DFT results

Ge3S2Se [P-3m1, no. 164] | MACE-MPA-0 (machine-learned potential) | lowest optical phonon at the zone centre (negative if imaginary) -72.79 cm⁻¹
Cd3HgS2Se2 [Pmm2] | Stillinger-Weber (force field) | volume 26 Å³ per atom
IrNi2PtSi4 [Pm, no. 6], +1% uniaxial strain along [001] | r²SCAN | volume 13 Å³ per atom
TiVS4 [P-3m1] | PBE+D3(BJ) | net moment 0.1 μB per atom
LaZn2Pt3 [Cmmm], +1.6% uniaxial strain along [010] | GGA-PBE | volume 19 Å³ per atom
MoS4W [P-6m2, no. 187], +2% biaxial strain in the (0001) plane, other dimensions held | PBE+D3(BJ) (remark: without LO-TO splitting) | top optical phonon 457 cm⁻¹
Pt | AM05 | volume 15 Å³ per atom [observed: volume 15.08 Å³/atom (diffraction)]
Sr2TiSnO6 [I4/m], on the lattice of Sr2ZrSnO6 | LDA+U | computed band gap 2.5 eV
Cr2F6KTl [Fm-3m, no. 225] | AM05 | computed band gap 0.0 eV
EuGa4Al8 [I4/mmm] | PBE+U | computed gap between filled and empty bands at the mesh's k-points, which can be wider than the band gap (0 if under 0.1 eV) 0.00 eV
Pb4AsTe2Br [P-1], P-1 order | GGA-PBE | density 7.616 g/cm³ | mean distance to the nearest neighbour 3.073 Å | lattice constant a 7.967 Å | lattice constant b 9.056 Å | lattice constant c 9.142 Å
NaTl-type GaLi | GGA-PBEsol | volume 15 Å³ per atom [observed: volume 14.54 Å³/atom (diffraction)]
cubic perovskite O3PbTi, at 12 GPa | PET-OMat-S (machine-learned potential) | lowest optical phonon at the zone centre (negative if imaginary) -112.9 cm⁻¹
Ga6NP5 [C222, no. 21], +2.4% biaxial strain in the (001) plane, other dimensions held | PW91 | mean electron mass 0.07 electron masses
O2Si [Pna21, no. 33], -0.8% uniaxial strain along [001] | GGA-PBEsol | lattice constant a 5.098 Å | lattice constant b 7.036 Å | lattice constant c 4.999 Å | density 2.226 g/cm³ | mean distance to the nearest neighbour 1.619 Å | shortest distance from O to its first shell of neighbours 1.619 Å [observed: unstrained O2Si (hexagonal): density 2650 kg/m³ (298 K)]
CuO6Pb2Te [I4/m, no. 87] | SevenNet-0 (machine-learned potential) | energy of formation -1.0 eV per atom
Ca2ZnO2Cl2 [I4/mmm], at 10 GPa | GGA-PBEsol | change in volume -10.08 %
MoReS6W, isolated sheet, +2.4% uniaxial strain in its plane, at right angles to a shortest lattice vector, other dimensions held | r²SCAN | mean distance to the nearest neighbour 2.395 Å | height between the outermost atoms 3.104 Å | shortest distance from W to its first shell of neighbours 2.415 Å | longest distance from W to its first shell of neighbours 2.416 Å
Co9Fe [Amm2, no. 38] | r²SCAN | density of states within about 0.2 eV of the Fermi level 0.901 states/eV per atom | spin polarisation near the Fermi level -68.47 % | largest spin moment on one atom 2.850 μB
DyCo4P2 [P42/mnm] | GGA-PBE | volume 13 Å³ per atom
hcp Cu | GGA-PBEsol | elastic constant C13 102.0 GPa | elastic constant C33 292.8 GPa | elastic constant C44 48.28 GPa | Poisson's ratio (Hill average) 0.345 | longitudinal speed of sound in a polycrystal 5.102 km/s | transverse speed of sound in a polycrystal 2.483 km/s [observed: Cu (Fm-3m): Poisson's ratio 0.34 (isotropic), longitudinal speed of sound 5.01 km/s (approximate); Cu (fcc, Fm-3m): transverse speed of sound 2310 m/s, or 2.31 km/s (polycrystal)]
Cr2MgO4 [I41/amd, no. 141] | PBE+U | net moment 0.0 μB per atom
GeO8Zr3 [I-42m, no. 121], +1% uniaxial strain along [110] | rigid-ion Morse (force field) | energy relative to the unstrained cell 0.642 meV/atom | uniaxial stress, positive in tension 1.863 GPa
Sn2Zn3O5 [R3m] | SevenNet-0 (machine-learned potential) (remark: without LO-TO splitting) | top optical phonon 500 cm⁻¹